Simulation summary

When He (space group Im3̄m, no. 229) (at 2 GPa) is calculated with HSE06+D3, the lattice parameter a is 2.682 angstrom, the mass per unit volume is 0.689 g cm⁻³, the avg. NN distance r_NN is 2.322 angstrom and the mean distance between the helium site and the 8 closest atoms is 2.322 angstrom. We ran DFT (PBEsol) on Ge₂BiSbTe₆ (space group Cm, no. 8) and found that its lattice parameter a is 23.28 angstrom, its unit-cell edge length b is 4.147 angstrom, its c-axis lattice parameter is 6.067 angstrom, its mass per unit volume is 7.041 g cm⁻³, its avg. NN distance r_NN is 2.933 angstrom and its angle between the a and c axes of the conventional cell is 90.01 °. When Ti₃GaN₂ (space group P6₃/mmc, no. 194) (at 7.5 GPa) is calculated with DFT (r2SCAN), the lattice parameter a is 2.961 angstrom, the c-axis lattice parameter is 17.92 angstrom, the mass per unit volume is 5.889 g cm⁻³, the avg. NN distance r_NN is 2.171 angstrom, the min. Ga–1NN distance is 2.721 angstrom and the longest Ga bond length in the first coordination shell is 2.961 angstrom. We ran DFT (r2SCAN) on Ti3W3Al2C4 (space group P3m1) (-0.8% uniaxial strain along [0001]) and found that its lattice parameter a is 3.013 angstrom, its c-axis lattice parameter is 18.56 angstrom, its mass per unit volume is 9.074 g cm⁻³, its avg. NN distance r_NN is 2.224 angstrom, its min. W–1NN distance is 2.105 angstrom and its longest W bond length in the first coordination shell is 2.125 angstrom. We ran DFT (PBEsol) on Mn5FeCo4 (space group P4/mmm) and found that its lattice parameter a is 2.803 angstrom, its c-axis lattice parameter is 14.01 angstrom, its mass per unit volume is 8.544 g cm⁻³ and its avg. NN distance r_NN is 2.424 angstrom. We ran r²SCAN+D3(BJ) on SiCN₂ (space group Pmn2₁, no. 31) and found that its lattice parameter a is 2.630 angstrom, its unit-cell edge length b is 4.422 angstrom, its c-axis lattice parameter is 6.097 angstrom, its mass per unit volume is 3.190 g cm⁻³ and its avg. NN distance r_NN is 1.536 angstrom. We ran hybrid DFT (HSE06) on Ba₂ZnS₃ (space group Pnma, no. 62) (biaxial ε_∥ = +0.8%, (001) plane) and found that its lattice parameter a is 12.16 angstrom, its unit-cell edge length b is 4.253 angstrom, its c-axis lattice parameter is 12.60 angstrom, its mass per unit volume is 4.446 g cm⁻³, its avg. NN distance r_NN is 2.636 angstrom and its min. S–1NN distance is 2.319 angstrom. As measured, Ba2ZnS3 (Pnma) has a = 12.05, b = 4.21, c = 12.65 Å (diffraction, on the paper's own axes). As measured, unstrained Ba2ZnS3 (orthorhombic, Pnma) has a density of 4.52 g/cm³ (calculated from lattice parameters). We ran HSE06+D3 on CH₅NO₂ (space group Pc, no. 7) (at 1 GPa) and found that its lattice parameter a is 3.615 angstrom, its unit-cell edge length b is 4.578 angstrom, its c-axis lattice parameter is 8.903 angstrom, its mass per unit volume is 1.421 g cm⁻³, its avg. NN distance r_NN is 1.098 angstrom and its min. C–1NN distance is 1.103 angstrom. Measurements on CH5NO2 (Pc) find a = 3.775, b = 4.674, c = 9.095 Å (single crystal, 200 K, single-crystal X-ray diffraction, on the paper's own axes). We ran r²SCAN+D3(BJ) on Sn4SSe6Te (space group P3m1) (+1.5% uniaxial strain along [11-20]) and found that its lattice parameter a is 3.835 angstrom, its c-axis lattice parameter is 24.96 angstrom, its mass per unit volume is 5.736 g cm⁻³, its avg. NN distance r_NN is 2.705 angstrom, its min. S–1NN distance is 2.612 angstrom and its longest S bond length in the first coordination shell is 2.644 angstrom. When SbGaO₂Se (space group P4mm, no. 99) (biaxial ε_∥ = -1.5%, (001) plane) is calculated with hybrid DFT (HSE06), the lattice parameter a is 3.694 angstrom, the c-axis lattice parameter is 5.893 angstrom, the mass per unit volume is 6.247 g cm⁻³, the avg. NN distance r_NN is 2.115 angstrom, the min. Ga–1NN distance is 1.995 angstrom and the longest Ga bond length in the first coordination shell is 1.995 angstrom. We ran DFT (PBEsol) on Mg₂Zn₅O₇ (space group Imm2, no. 44) and found that its lattice parameter a is 3.237 angstrom, its unit-cell edge length b is 22.58 angstrom, its c-axis lattice parameter is 4.538 angstrom, its mass per unit volume is 4.882 g cm⁻³ and its avg. NN distance r_NN is 1.970 angstrom. When MgHg₄S₂Se₃ (space group R3m, no. 160) is calculated with DFT (r2SCAN), the lattice parameter a is 4.267 angstrom, the c-axis lattice parameter is 52.32 angstrom, the mass per unit volume is 6.810 g cm⁻³, the avg. NN distance r_NN is 2.591 angstrom, the min. S–1NN distance is 2.535 angstrom and the longest S bond length in the first coordination shell is 2.589 angstrom.